We ran DFT (PBE) on MgHg5S6 (P3m1) (remark: doubtful: so small a gap may close between the k-points) and found that its calculated band gap is 0.05 eV.
When orthorhombic Fe3Co4PtPd4 (Pmm2) (lattice fixed to that of Fe3Co4PtNi4) is calculated with r2SCAN meta-GGA, the calculated band gap is 0.00 eV.
When Ruddlesden-Popper distrontium titanate (+2% (110) biaxial strain, out-of-plane dimension fixed) is calculated with DFT (PBE), the calculated band gap is 1.91 eV. In the lab, unstrained Sr2TiO4 (I4/mmm) shows a band gap of 3.52 eV (powder, 295 K, diffuse reflectance).
We ran PBE0 on O1-nickel(IV) oxide (P-3m1) (+1% (0001) biaxial strain, out-of-plane dimension fixed) and found that its calculated band gap is 2.88 eV.